Task: estimate the hybrid DFT (HSE06) result for Ba1 O3 V1 (space group P21/m, no. 11).
Answer: magnetic moment 0.2 μB/atom

Q: What does optB88-vdW give for RhCo2Ir2Al5 (space group P4/mmm) (on the lattice of RhCo2Ni2Al5)?
A: The magnetic moment is 0.0 μB/atom.

Q: What does vdW-DF2 give for Ca1 Fe1 Ge2 Ir1 (space group I-4m2, no. 119)?
A: The magnetic moment is 0.3 μB/atom.

Task: estimate the hybrid DFT (HSE06) result for Au3 Ti1 (space group Pm-3m, no. 221).
Answer: magnetic moment 0.6 μB/atom

Task: estimate the DFT-PBEsol result for Cr1 Ni5 P1 (space group P4/mmm, no. 123).
Answer: magnetic moment 0.4 μB/atom

Q: What does LDA+SOC give for Bi2 Ni1 O6 Ru1 (space group P4/mmm, no. 123)?
A: The magnetic moment is 0.2 μB/atom.

Task: estimate the mBEEF result for Pt2 S6 V1 (space group R-3, no. 148) ((10-10)-layered antiferromagnetic order).
Answer: magnetic moment 0.0 μB/atom

Q: What does mTASK give for Al2 Co1 (space group I4/mmm, no. 139) (constrained to the RuAl2 lattice)?
A: The magnetic moment is 0.3 μB/atom.

Task: estimate the rev-vdW-DF2 result for Mn1 S3 Sn1 (space group P21/m, no. 11) (ferromagnetically ordered).
Answer: magnetic moment 0.8 μB/atom

Task: estimate the BLYP result for Cs2MnCl5Br (space group I4mm) (spins 120° spiral).
Answer: magnetic moment 0.0 μB/atom

Q: What does r2SCAN+SOC give for FeIr2Zn (space group P4/mmm) (+3% biaxial strain in the (001) plane)?
A: The magnetic moment is 0.0 μB/atom.

Task: estimate the DFT (r2SCAN) result for Co1 Cs2 F6 (space group Fm-3m, no. 225).
Answer: magnetic moment 0.6 μB/atom

Task: estimate the DFT-PBEsol result for Co1 Mo1 Si1 (space group F-43m, no. 216).
Answer: magnetic moment 0.2 μB/atom

Q: What does hybrid DFT (HSE06) give for Co3 Fe1 S4 Se4 (space group C2/m, no. 12)?
A: The magnetic moment is 0.1 μB/atom.

Q: What does r2SCAN+rVV10 give for Cu3 V1 (space group Pm-3m, no. 221)?
A: The magnetic moment is 0.8 μB/atom.

Task: estimate the PBEsol+SOC result for BaPbUCoO6 (space group P4/nmm) (remark: doubtful).
Answer: magnetic moment 0.3 μB/atom

Q: What does rVV10 give for C10H2CuF12O4 (space group P-1, no. 2)?
A: The magnetic moment is 0.0 μB/atom.

Q: What does DFT (r2SCAN) give for Ir1 Li4 O4 (space group I4/m, no. 87) (remark: not the ground state)?
A: The magnetic moment is 0.3 μB/atom.

Task: estimate the r2SCAN+SOC result for Hf1 Mn2 Sb2 (space group I4/mmm, no. 139).
Answer: magnetic moment 1.4 μB/atom

Q: What does DFT (r2SCAN) give for Na2 O4 Sc1 Ti1 (space group P2/m, no. 10) (+1.6% (001) biaxial strain)?
A: The magnetic moment is 0.1 μB/atom.

Task: estimate the DFT (LDA) result for Fe3Ni2 (space group P4/mmm) (+1.6% uniaxial strain along [100]).
Answer: magnetic moment 1.7 μB/atom
Experiment gives unstrained Fe0.6Ni0.4 (alloy, Fm-3m) a saturation moment per atom of 1.8 μB (experimental value quoted from Swartzendruber et al.).

Task: estimate the WC result for Ag1 Au2 Ni1 Pd2 (space group P3m1, no. 156) (constrained to the NiAgPd2In2 lattice).
Answer: magnetic moment 0.1 μB/atom

Q: What does DFT (LDA) give for Mo1 S4 Tl4 (space group P-43m, no. 215) (remark: doubtful)?
A: The magnetic moment is 0.0 μB/atom.

Q: What does hybrid DFT (HSE06) give for Ba4 O8 Ru1 Ti1 (space group Cmmm, no. 65) (uniaxial [010] strain of -1%)?
A: The magnetic moment is 0.1 μB/atom.